Calculated properties

With PBE+D3, we obtain for α-Cr a shear modulus (isotropic average) of 138 GPa, an effective isotropic Young modulus Y of 342 GPa, a ν_iso of 0.241, an elastic constant C11 of 487 GPa, an elastic constant C12 of 86.5 GPa and an elastic constant C13 of 86.5 GPa. As measured, it has a shear modulus of 115 GPa (polycrystal, 298 K), a Young's modulus of 279.1 GPa (293 K), a Poisson's ratio of 0.21 (isotropic), a C11 of 339.8 GPa (bcc, 298 K) and a C12 of 67.8 GPa (bcc, single crystal, 298 K, adiabatic). Calculations on cubic Lu₂O₃ with revPBE yield a shear modulus (isotropic average) of 67.6 GPa, an effective isotropic Young modulus Y of 175 GPa, a ν_iso of 0.292, an elastic constant C11 of 219 GPa, an elastic constant C12 of 100 GPa and an elastic constant C13 of 100 GPa. When it is measured, the shear modulus is 69.31 GPa (Mn2O3 type, polycrystal, 293 K, 96% dense, resonance), the Young's modulus is 178 GPa (ceramic) and the Poisson's ratio is 0.287 (293 K). Calculations on C14 Laves phase TiCr₂ with BEEF-vdW yield a shear modulus (isotropic average) of 70.7 GPa, an effective isotropic Young modulus Y of 189 GPa, a ν_iso of 0.339, an elastic constant C11 of 311 GPa, an elastic constant C12 of 139 GPa and an elastic constant C13 of 145 GPa. Calculations on ReB₄ (No. 194) with MS2 yield a shear modulus (isotropic average) of 210 GPa, an effective isotropic Young modulus Y of 519 GPa, a ν_iso of 0.238, an elastic constant C11 of 604 GPa, an elastic constant C12 of 139 GPa and an elastic constant C13 of 127 GPa. With r2SCAN meta-GGA, we obtain for spinel ZnFe₂O₄ a shear modulus (isotropic average) of 71.2 GPa, an effective isotropic Young modulus Y of 189 GPa, a ν_iso of 0.330, an elastic constant C11 of 251 GPa, an elastic constant C12 of 152 GPa and an elastic constant C13 of 152 GPa. Experimentally, it has a shear modulus of 62.5 GPa (single crystal, Hill average of ultrasonic elastic constants of Watanabe et al.), a C11 of 250.5 GPa (ultrasonic phase comparison) and a C12 of 140.8 GPa (single crystal, ultrasonic). With BEEF-vdW, we obtain for C11b WSi₂ a shear modulus (isotropic average) of 194 GPa, an effective isotropic Young modulus Y of 450 GPa, a ν_iso of 0.162, an elastic constant C11 of 425 GPa, an elastic constant C12 of 119 GPa and an elastic constant C13 of 93.3 GPa. As measured, it has a shear modulus of 204 GPa, a Young's modulus of 438 GPa (tetragonal), a Poisson's ratio of 0.15 (single crystal, ultrasonic pulse echo at room temperature), a C11 of 442.8 GPa, a C12 of 121.7 GPa and a C13 of 81 GPa. Calculations on MgAl2O4 spinel (Fd-3m) with vdW-DF-cx yield a shear modulus (isotropic average) of 97.6 GPa, an effective isotropic Young modulus Y of 250 GPa, a ν_iso of 0.278, an elastic constant C11 of 262 GPa, an elastic constant C12 of 150 GPa and an elastic constant C13 of 150 GPa. In experiments on it, the shear modulus is 108.5 GPa (spinel, 298 K), the Young's modulus is 273 GPa (ceramic), the Poisson's ratio is 0.26 (spinel, polycrystal), the C11 is 282 GPa (single crystal) and the C12 is 155.4 GPa (spinel, single crystal, MHz ultrasonics). With HSEsol, we obtain for Cs2W3O9(TeO3) (P63) a shear modulus (isotropic average) of 30.0 GPa, an effective isotropic Young modulus Y of 76.9 GPa, a ν_iso of 0.283, an elastic constant C11 of 170 GPa, an elastic constant C12 of 68.9 GPa and an elastic constant C13 of 29.5 GPa. With HSEsol, we obtain for EuPO4 (P21/c) a shear modulus (isotropic average) of 65.7 GPa, an effective isotropic Young modulus Y of 169 GPa, a ν_iso of 0.288, an elastic constant C11 of 268 GPa, an elastic constant C12 of 74.9 GPa and an elastic constant C13 of 84.9 GPa. In the lab, it shows a shear modulus of 63 GPa (monazite) and a Young's modulus of 158 GPa (monazite). Calculations on CaB₆ (No. 221) with r²SCAN+D3 yield a shear modulus (isotropic average) of 93.8 GPa, an effective isotropic Young modulus Y of 235 GPa, a ν_iso of 0.252, an elastic constant C11 of 463 GPa, an elastic constant C12 of 5.5 GPa and an elastic constant C13 of 5.5 GPa. In the lab, it shows a Young's modulus of 451.11 GPa (293 K). With BEEF-vdW, we obtain for L12 ZrRh₃ a shear modulus (isotropic average) of 107 GPa, an effective isotropic Young modulus Y of 272 GPa, a ν_iso of 0.273, an elastic constant C11 of 300 GPa, an elastic constant C12 of 151 GPa and an elastic constant C13 of 151 GPa. With HSE06 hybrid DFT, we obtain for sillenite-type Bi₁₂GeO₂₀ a shear modulus (isotropic average) of 28.9 GPa, an effective isotropic Young modulus Y of 74.2 GPa, a ν_iso of 0.283, an elastic constant C11 of 119 GPa, an elastic constant C12 of 26.1 GPa and an elastic constant C13 of 26.1 GPa. In the lab, it shows a shear modulus of 32 GPa, a Young's modulus of 82 GPa, a Poisson's ratio of 0.28, a C11 of 128 GPa (single crystal, 300 K) and a C12 of 30.5 GPa (single crystal, constant electric field). With vdW-DF-cx, we obtain for body-centered cubic K a shear modulus (isotropic average) of 1.28 GPa, an effective isotropic Young modulus Y of 3.40 GPa, a ν_iso of 0.327, an elastic constant C11 of 3.8 GPa, an elastic constant C12 of 3.0 GPa and an elastic constant C13 of 3.0 GPa. Experimentally, it has a shear modulus of 1.3 GPa (bcc), a Young's modulus of 3.4 GPa, a Poisson's ratio of 0.35 (bcc, 298 K, annealed), a C11 of 3.71 GPa (bcc, single crystal, 295 K, adiabatic) and a C12 of 3.18 GPa (bcc, single crystal). Calculations on carobbiite (KF) with r²SCAN0 yield a shear modulus (isotropic average) of 18.8 GPa, an effective isotropic Young modulus Y of 48.1 GPa, a ν_iso of 0.281, an elastic constant C11 of 79.5 GPa, an elastic constant C12 of 15.0 GPa and an elastic constant C13 of 15.0 GPa. Experimentally, it has a shear modulus of 16.4 GPa, a Young's modulus of 42.58 GPa (NaCl structure, polycrystal, 298 K, Voigt-Reuss-Hill average of single-crystal constants, from single-crystal elastic constants), a Poisson's ratio of 0.274 (298 K), a C11 of 65.6 GPa (single crystal, 300 K) and a C12 of 14.6 GPa (NaCl type, single crystal, 298 K). Calculations on zincblende CdS with HSE06+D3 yield a shear modulus (isotropic average) of 17.0 GPa, an effective isotropic Young modulus Y of 46.9 GPa, a ν_iso of 0.382, an elastic constant C11 of 78.1 GPa, an elastic constant C12 of 60.1 GPa and an elastic constant C13 of 60.1 GPa. Experimentally, CdS (hexagonal, P63mc) has a shear modulus of 15 GPa (polycrystal, 293 K), a Young's modulus of 42 GPa (293 K, polycrystal average from single-crystal data) and a Poisson's ratio of 0.38 (polycrystal, 293 K). Calculations on orthorhombic perovskite NaOsO₃ with PBE+D3 yield a shear modulus (isotropic average) of 92.3 GPa, an effective isotropic Young modulus Y of 232 GPa, a ν_iso of 0.256, an elastic constant C11 of 279 GPa, an elastic constant C12 of 70.2 GPa and an elastic constant C13 of 143 GPa. Calculations on MnSiO₃ (No. 14) with BEEF-vdW yield a shear modulus (isotropic average) of 39.7 GPa, an effective isotropic Young modulus Y of 101 GPa, a ν_iso of 0.269, an elastic constant C11 of 160 GPa, an elastic constant C12 of 64.0 GPa and an elastic constant C13 of 64.2 GPa. With B3LYP, we obtain for AlTi4N3 (P63/mmc) a shear modulus (isotropic average) of 150 GPa, an effective isotropic Young modulus Y of 364 GPa, a ν_iso of 0.208, an elastic constant C11 of 415 GPa, an elastic constant C12 of 114 GPa and an elastic constant C13 of 110 GPa. In experiments on it, the shear modulus is 127 GPa (polycrystal, less than 1 vol% TiN), the Young's modulus is 310 GPa (polycrystal, less than 1 vol% TiN) and the Poisson's ratio is 0.22. With r2SCAN meta-GGA, we obtain for hcp Cd (P63/mmc) a shear modulus (isotropic average) of 23.2 GPa, an effective isotropic Young modulus Y of 60.1 GPa, a ν_iso of 0.298, an elastic constant C11 of 126 GPa, an elastic constant C12 of 48.3 GPa and an elastic constant C13 of 33.9 GPa. Experimentally, it has a shear modulus of 25 GPa (0 K), a Young's modulus of 50 GPa (hcp), a Poisson's ratio of 0.3 (isotropic), a C11 of 121 GPa (hexagonal, single crystal, 293 K, ultrasonic), a C12 of 39.6 GPa (hcp, single crystal, 298 K) and a C13 of 40.3 GPa (hcp (Mg type), single crystal). Calculations on rocksalt SrO with vdW-DF-cx yield a shear modulus (isotropic average) of 59.6 GPa, an effective isotropic Young modulus Y of 147 GPa, a ν_iso of 0.236, an elastic constant C11 of 188 GPa, an elastic constant C12 of 45.8 GPa and an elastic constant C13 of 45.8 GPa. In experiments on it, the shear modulus is 58.7 GPa (300 K, Hill average of single-crystal elastic constants), the Young's modulus is 142.3 GPa (300 K, Hill average of single-crystal elastic constants), the Poisson's ratio is 0.212 (300 K, Hill average of single-crystal elastic constants), the C11 is 173 GPa (NaCl type, single crystal, 298 K) and the C12 is 43.5 GPa (rock salt, single crystal). With r²SCANh, we obtain for CuMnO2 (C2/m) a shear modulus (isotropic average) of 46.6 GPa, an effective isotropic Young modulus Y of 125 GPa, a ν_iso of 0.343, an elastic constant C11 of 136 GPa, an elastic constant C12 of 59.7 GPa and an elastic constant C13 of 89.2 GPa. Calculations on BaZnF₄ (No. 36) with revPBE+D3 yield a shear modulus (isotropic average) of 22.4 GPa, an effective isotropic Young modulus Y of 58.9 GPa, a ν_iso of 0.318, an elastic constant C11 of 116 GPa, an elastic constant C12 of 39.1 GPa and an elastic constant C13 of 57.5 GPa. Calculations on CaFeSi₂O₆ (No. 15) with HSE06 hybrid DFT yield a shear modulus (isotropic average) of 47.7 GPa, an effective isotropic Young modulus Y of 125 GPa, a ν_iso of 0.307, an elastic constant C11 of 198 GPa, an elastic constant C12 of 79.1 GPa and an elastic constant C13 of 61.8 GPa. As measured, it has a shear modulus of 61 GPa (hedenbergite, single crystal, 298 K, isotropic aggregate value). With DFT (PBEsol), we obtain for CaGeO₃ perovskite (No. 62) a shear modulus (isotropic average) of 107 GPa, an effective isotropic Young modulus Y of 269 GPa, a ν_iso of 0.257, an elastic constant C11 of 311 GPa, an elastic constant C12 of 116 GPa and an elastic constant C13 of 112 GPa. Experiment gives it a shear modulus of 109.5 GPa (ultrasonic interferometry with synchrotron X-rays).